## NiPdPtFe [#10]
DFT-LDA results
remark: doubtful: it includes the strain energy of another functional's geometry
formation enthalpy: -0.06 eV per atom

## Bi3Sb5 [R3m]
r2SCAN meta-GGA results
remark: doubtful: it includes the strain energy of another functional's geometry
formation enthalpy: 0.00 eV per atom

## Si3Ge5 [P-43m], -1% biaxial strain in the (001) plane
DFT (PBE) results
ρ: 4.175 g/cm3
mean nearest-neighbor separation: 2.431 Å
d_min(Si–first shell): 2.426 Å
maximum distance from Si to its first-shell neighbors: 2.426 Å
lattice strain perpendicular to the (001) planes: 0.702 %

## AlGa2In2N5 [#21]
PET-OMAD-S (machine-learned potential) results
formation enthalpy: -0.50 eV per atom

## SnTaSr2O6 [#123]
SevenNet-0 (machine-learned potential) results
bulk elastic modulus: 132 GPa

## NaAlTe2 [I4/mcm], -1% biaxial strain in the (001) plane
DFT (PBEsol) results
a-axis length: 8.039 Å
lattice constant c: 6.798 Å
ρ: 4.614 g/cm3
mean nearest-neighbor separation: 2.834 Å
d_min(Te–first shell): 2.646 Å
maximum distance from Te to its first-shell neighbors: 2.646 Å
observed: unstrained NaAlTe2 (I4/mcm): a = 8.31 Å

## VNbP2 [#44]
DFT (PBE) results
formation enthalpy: -0.92 eV per atom

## Al12Nb3Sc [#99]
MACE-MPA-0 (machine-learned potential) results
remark: without LO-TO splitting
highest-frequency Γ mode without LO–TO splitting: 364 cm-1

## thortveitite-type scandium disilicate, -1% (001) biaxial strain
rigid-ion Morse (force field) results
E(ε) − E(0): 1.772 meV/atom
average in-plane stress (tensile positive): -2.467 GPa

## NiCoO2 [#166], -2.4% (11-20) biaxial strain
rigid-ion Morse (force field) results
E(ε) − E(0): 12.53 meV/atom
average in-plane stress (tensile positive): -9.224 GPa

## ordered Ge0.125Si0.875C [#160], +1.6% (0001) biaxial strain
GFN1-xTB (tight binding) results
calculated direct band gap: 2.813 eV

## 2H-gallium antimonide
r2SCAN meta-GGA results
remark: doubtful: it includes the strain energy of another functional's geometry
formation enthalpy: -0.22 eV per atom
observed: GaSb (zincblende, F-43m): formation enthalpy = -43.9 kJ/mol (300 K)

## Hg2La [#191]
PET-OMat-S (machine-learned potential) results
volume per atom: 27.1 Å³ per atom
observed: volume = 25.83 Å³/atom (diffraction)

## Al5InWO12 [P1], -0.5% biaxial strain in the (001) plane
DFT (PBE) results
E(ε) − E(0): 0.477 meV/atom
average in-plane stress (tensile positive): -1.349 GPa

## Nb3WSe7Te [#156], -1.5% (0001) biaxial strain
r2SCAN+D3(BJ) results
remark: doubtful
N(E) within ~0.4 eV of EF: 0.562 states/eV per atom

## ordered Ga0.5Al0.5Sb [#156], -1.5% (11-20) biaxial strain
DFT (PBE) results
lattice strain perpendicular to the (11-20) planes: 0.971 %